DFT results

Q: What does PBE give for BiAuNAs [R3m] (pressurized to 3 GPa)?
A: The D(EF) is 0.663 states/eV per atom and the mean magnitude of the group velocity on the Fermi surface is 3.732 10⁵ m/s.

Task: estimate the MACE-MPA-0 (machine-learned potential) result for TaMoN2 [P63/mmc].
Answer: lowest optical-branch frequency at the BZ center (negative for an imaginary mode) 81.07 cm^-1

Task: estimate the PBE result for TaTi2PdSi4 [Pmmm].
Answer: formation energy from the elements -0.39 eV atom⁻¹

Task: estimate the PBEsol result for ordered Sc0.5Al0.5N [P3m1] (-0.75% uniaxial deformation along [0001]).
Answer: mean atomic volume 12.2 Å^3/atom

Q: What does GLLB-SC give for InAlPAs [R3m] (-1% equibiaxial strain in (0001))?
A: The theoretical band gap Eg is 1.68 eV.

Q: What does LAK give for AuAgZn2 [Fm-3m]?
A: The theoretical band gap Eg is 0.00 eV.

Q: What does MACE-MPA-0 (machine-learned potential) give for MnP-type FeAs [Pnma] (-0.8% biaxial strain in the (001) plane)?
A: The mean atomic volume is 13.0 Å^3/atom.
Experimentally, unstrained FeAs (Pnma) has a volume of 13.81 Å³/atom (diffraction).

Task: estimate the PBEsol result for a sheet of BiSbS3 (+0.75% uniaxial strain in its plane, at right angles to a shortest lattice vector).
Answer: theoretical band gap Eg 0.73 eV

Task: estimate the PBE result for α-diplatinum silicide (+0.5% equibiaxial strain in (001)).
Answer: lowest optical-branch frequency at the BZ center (negative for an imaginary mode) 135.4 cm^-1

Q: What does LDA give for a sheet of GeS (germanium(II) sulfide) (+0.8% in-plane uniaxial strain perpendicular to the shortest lattice vector)?
A: The CBM effective mass is 0.18 m_e.

Q: What does rSCAN give for a sheet of ScFeCl6 (under an in-plane biaxial strain of +2%)?
A: The maximum local spin moment is 3.956 μ_B.

Task: estimate the PBEsol result for LaPb2TaO6 [C2/m] (-3% equibiaxial strain in (001)).
Answer: lattice parameter a 9.735 Å, b 5.715 Å, lattice parameter c 6.309 Å, density ρ 9.227 g cm⁻³, mean nearest-neighbour distance 2.108 Å and minimum distance from O to its nearest neighbors 1.968 Å